Q: What does GW (G0W0@PBE) give for vacancy-ordered double perovskite cesium hexachlorostannate(IV)?
A: The calculated bandgap energy is 5.15 eV.
In the lab, it shows an optical gap of 4.66 eV (diffuse reflectance).

Task: estimate the LDA result for NiPdPt2Si2 [P-4m2, #115] (periodic 1/1 multilayer).
Answer: formation energy from the elements -0.67 eV/atom

Task: estimate the HSE06+D3(BJ) result for a sheet of SnS2 (tin(IV) sulfide).
Answer: calculated bandgap energy 2.44 eV

Q: What does PET-OMat-S (machine-learned potential) give for Ni2PtRuSi4 [Pm, #6] (periodic 2/2 multilayer)?
A: The cell volume per atom is 13.4 Å^3/atom.

Q: What does PW91 give for a sheet of CoTe2 (cobalt ditelluride) (parallel-stacked bilayer, Te on top of Te)?
A: The electronic density of states near the Fermi level (within about 0.2 eV) is 0.627 states/eV per atom.

Task: estimate the r2SCAN+rVV10 result for Ge2S4Se3Sn2Te [P3m1, #156] (periodic 2/2 multilayer) (remark: doubtful: it includes the strain energy of another functional's geometry).
Answer: formation energy from the elements -0.28 eV/atom

Task: estimate the PET-OMat-S (machine-learned potential) result for Sn2SiGeC4 [P3m1] (1 + 1 superlattice).
Answer: cell volume per atom 13.9 Å^3/atom

Task: estimate the PBE result for Ge4Ni2PtRu [Pm, #6].
Answer: electronic density of states near the Fermi level (within about 0.4 eV) 0.442 states/eV per atom

Q: What does r2SCAN give for K2TeCl6 (potassium hexachlorotellurate) [Fm-3m, #225]?
A: The average electron effective mass is 0.55 m0.

Task: estimate the PET-OMat-S+D3(BJ) (machine-learned potential) result for a sheet of PtS2 (platinum(IV) sulfide) (bilayer, 180° twist, S on top of S).
Answer: interlayer binding energy of the bilayer 0.255 J m-2

Q: What does PET-OMat-S (machine-learned potential) give for N2NbZr [P4/mmm, #123]?
A: The formation energy from the elements is -1.36 eV/atom.

Q: What does SevenNet-l3i5 (machine-learned potential) give for NaLaSn2O6 [P4/mmm]?
A: The formation energy from the elements is -2.08 eV/atom.

Task: estimate the PBEsol result for HfN3NbZr [P3m1, #156] (remark: doubtful: it includes the strain energy of another functional's geometry).
Answer: formation energy from the elements -1.80 eV/atom

Task: estimate the r2SCAN result for a sheet of B2CTe.
Answer: calculated bandgap energy 0.00 eV

Q: What does PBE give for Ag2InTe4Y [I-4, #82] (periodic 1/1 multilayer) (remark: doubtful)?
A: The average electron effective mass is 0.54 m0.

Task: estimate the PET-OMat-S (machine-learned potential) result for CsCl-type CuPd (periodic 1/1 multilayer).
Answer: cell volume per atom 13.6 Å^3/atom
Experimentally, CuPd (Pm-3m) has a volume of 13.34 Å³/atom (diffraction).